- Pb$_{3}$CdSSe$_{3}$ [No. 44]: optB88-vdW computed smallest direct gap 1.215 eV
- Ga$_{4}$N$_{2}$PAs [No. 8], (010)-oriented surface, 5.3 Å film: HSE06 computed smallest direct gap 1.858 eV
- molybdenum(IV) telluride [No. 187], 2D form, 2 layers: HSE06 computed smallest direct gap 1.433 eV; vs observed: bulk MoTe2 (P63/mmc): smallest direct gap 1.03 eV (room-temperature photoluminescence)
- dipotassium pentaselenide [No. 12], (010)-oriented surface, 12.4 Å film: TM computed smallest direct gap 0.997 eV